{"compound": "Zn4S3O", "space_group": "Cm", "system": "+1.2% biaxial strain in the (010) plane", "method": "PBE+D3(BJ)", "CBM effective mass [m_e]": 0.16}
{"compound": "Hf2SnGeO8", "space_group": "Cmm2", "method": "rSCAN", "hole effective mass (harmonic mean over directions) [m_e]": 1.807}
{"compound": "NaPbVO4", "space_group": "Pnma", "method": "PBE+U", "lattice parameter along the a axis [Å]": 10.77, "unit-cell parameter b [Å]": 7.421, "unit-cell edge length c [Å]": 5.635}
{"compound": "CuPt-ordered Ga2PAs", "space_group": "R3m", "system": "ε_[0001] = +0.8%, uniaxial", "method": "PBE", "average Poisson strain [%]": -0.129}
{"compound": "GeHf2O6", "space_group": "C222", "system": "biaxially strained by -1% in the (100) plane", "method": "PBE", "strain energy per atom [meV/atom]": 1.159, "mean in-plane normal stress in the tension-positive convention [GPa]": -0.758}
{"compound": "Ba3ZrTi2Se9", "space_group": "P4mm", "system": "biaxially strained by -1.2% in the (100) plane", "method": "PBE", "density of states within about 0.4 eV of the Fermi energy [states/eV per atom]": 0.271}
{"compound": "Cd2SeS", "space_group": "Ima2", "method": "Stillinger-Weber (force field)", "V/N [A^3/atom]": 26.2}
{"compound": "BaPbSn2O6", "space_group": "Amm2", "method": "MACE-MPA-0 (machine-learned potential)", "V/N [A^3/atom]": 14.5}
{"compound": "Al3P2As", "space_group": "Imm2", "method": "PET-OMat-S (machine-learned potential)", "elastic Debye temperature θ_D [K]": 472.3}
{"compound": "Fe3GaN", "space_group": "Pm-3m", "method": "AM05", "remark": "doubtful: a missing or small moment may come from starting with too little spin, or none", "density of states within about 0.2 eV of the Fermi energy [states/eV per atom]": 1.145}
{"compound": "AuAlO2", "space_group": "P4/mmm", "method": "PBE+D3(BJ)", "V/N [A^3/atom]": 12.6}
{"compound": "Ga2AlPAs2", "space_group": "P3m1", "system": "ε_[0001] = -2.4%, uniaxial", "method": "PBE", "remark": "without LO-TO splitting", "top zone-centre optical mode [cm⁻¹]": 431}
{"compound": "monoclinic zirconium oxide", "space_group": "P21/c", "system": "-1.5% (010) biaxial strain, out-of-plane dimension fixed", "method": "HSE06@PBE", "calculated band gap [eV]": 5.56, "measured": "unstrained ZrO2 (P21/c): band gap 5.5 eV"}
{"compound": "Ba2CuNi2O5", "space_group": "Cmmm", "method": "r2SCAN", "calculated E_CBM − E_VBM over the mesh k-points only (may exceed the true E_g, taken as 0 if below 0.1 eV) [eV]": 0.14}
{"compound": "Sr2TiRuO6", "space_group": "P4/mmm", "system": "on the lattice of Sr2HfRuO6", "method": "PBE", "density of states within about 0.2 eV of the Fermi energy [states/eV per atom]": 0.260, "spin polarisation near the Fermi level [%]": -53.10, "largest single-site spin moment (m_max) [μ_B]": 1.372}
{"compound": "Cu6AlGe", "space_group": "Pmm2", "method": "r2SCAN", "V/N [A^3/atom]": 12.2}
{"compound": "PbSiGe2", "space_group": "P-4m2", "system": "biaxially strained by -0.5% in the (001) plane", "method": "LDA", "V/N [A^3/atom]": 24.4}
{"compound": "zirconium titanate", "space_group": "I-4m2", "system": "biaxially strained by +1.5% in the (001) plane", "method": "HSE06", "calculated minimum direct energy gap [eV]": 3.814, "measured": "unstrained ZrTiO4 (alloy, Pbcn): band gap 3.65 eV (diffuse reflectance at room temperature)"}
{"compound": "NaSbO2", "space_group": "P4mm", "system": "-2% biaxial strain in the (110) plane", "method": "MS2", "calculated minimum direct energy gap [eV]": 1.281}
{"compound": "MgZnO2", "space_group": "P-4m2", "method": "WC", "calculated minimum direct energy gap [eV]": 1.801, "measured": "MgZnO2 (alloy, P63mc): band gap 4.5 eV (film)"}
{"compound": "LaZn2Pt3", "space_group": "Cmmm", "method": "PBEsol", "V/N [A^3/atom]": 17.7}
{"compound": "Sr2HfCrO6", "space_group": "C2/m", "method": "PBE+U", "V/N [A^3/atom]": 12.7}
{"compound": "SnZnTe2", "space_group": "P-6m2", "method": "rev-vdW-DF2", "density of states within about 0.2 eV of the Fermi energy [states/eV per atom]": 0.224}
{"compound": "BiSbSe3", "space_group": "R3m", "method": "PET-OMAD-S+D3(BJ) (machine-learned potential)", "enthalpy of formation [eV atom⁻¹]": -0.32}
{"compound": "CdHgSTe", "space_group": "P3m1", "method": "PBE", "enthalpy of formation [eV atom⁻¹]": -0.27}
{"compound": "Ga2AlAs3", "space_group": "P3m1", "method": "GW (G0W0 from PBE)", "calculated minimum direct energy gap [eV]": 1.191}
{"compound": "Co3Ge2S2", "space_group": "R-3m", "method": "PBEsol", "density of states within about 0.2 eV of the Fermi energy [states/eV per atom]": 0.627, "spin polarisation near the Fermi level [%]": 14.12, "largest single-site spin moment (m_max) [μ_B]": 0.148}
{"compound": "PdMoTe4", "space_group": "P2/m", "method": "optB88-vdW", "enthalpy of formation [eV atom⁻¹]": -0.07}
{"compound": "HfGe2TiO8", "space_group": "C2/m", "system": "biaxially strained by +2% in the (010) plane", "method": "r2SCAN", "calculated minimum direct energy gap [eV]": 1.962}
{"compound": "Al2PAs", "space_group": "Cm", "method": "vdW-DF", "remark": "doubtful: it includes the strain energy of another functional's geometry", "enthalpy of formation [eV atom⁻¹]": -0.70}
{"compound": "3C-carborundum", "method": "PBE", "remark": "doubtful: it includes the strain energy of another functional's geometry", "energy difference ΔE with respect to the R3m phase [meV/atom]": 0.32}
{"compound": "WSeTe", "system": "isolated sheet, isotropic in-plane strain of +1%", "method": "Stillinger-Weber (force field)", "strain energy per atom [meV/atom]": 2.611, "mean in-plane 2D stress (positive = tensile) [N/m]": 1.216}